Computed values

## cubic FeIr₇ (space group Fm3̄m, no. 225), at 20 GPa
HISS results
remark: not the ground state
lowest optical phonon at the zone centre (negative if imaginary): 113.0 cm⁻¹

## trigonal Nb₄WMo (space group P3̄m1, no. 164)
optB86b-vdW results
density of states within about 0.2 eV of the Fermi level: 0.947 states/eV per atom

## rhombohedral LaFeO3 (space group R-3c), -3% uniaxial strain along [0001]
r2SCAN+rVV10 results
spin polarisation near the Fermi level: -20.69 %
largest spin moment on one atom: 3.875 μB
energy relative to the unstrained cell: 8.011 meV/atom
uniaxial stress, positive in tension: -6.851 GPa
expt.: unstrained LaFeO3 (Pnma): ordered moment = 4.6 μB (for Fe)

## beta-GaS (space group P63/mmc), +3% uniaxial strain along [11-20], other dimensions held
HSE06+D3 results
remark: without LO-TO splitting
highest zone-center phonon frequency: 359 cm-1
expt.: unstrained GaS (β, P63/mmc): highest zone-centre phonon = 357.6 cm⁻¹ (298 K, A1g mode, Raman)

## orthorhombic CaLaNi₂Si₄ (space group Amm2, no. 38)
OFR2 results
density of states within about 0.2 eV of the Fermi level: 0.416 states/eV per atom

## tetragonal IrNiCuAl₃ (space group P4mm, no. 99)
rev-vdW-DF2 results
volume: 13 Å³/atom

## HfPtSi (space group Imm2)
GGA-PBEsol results
lowest optical phonon at the zone centre (negative if imaginary): 90.66 cm⁻¹

## LiMgGaO3 (space group Imm2)
r²SCAN results
remark: doubtful
hole mass (harmonic mean over directions): 1.538 m_e

## orthorhombic Sr₂Au (space group Cmce, no. 64)
AM05 results
remark: doubtful: it relaxed to a cell whose proportions differ from the given one's by over 8%
volume: 39 Å³/atom

## rhombohedral Ga₃AlN₄ (space group R3m, no. 160)
HISS results
calculated smallest direct gap: 4.478 eV
expt.: Ga3AlN4 (alloy, P63mc): band gap = 3.95 eV (film, 106 nm, 300 K, spectroscopic ellipsometry)

## GaAl3PAs3 (space group Amm2)
r²SCAN results
volume: 22 Å³/atom

## tetragonal double perovskite Sr₂GaSbO₆
MACE-MPA-0 (machine-learned potential) results
formation energy: -2.4 eV/atom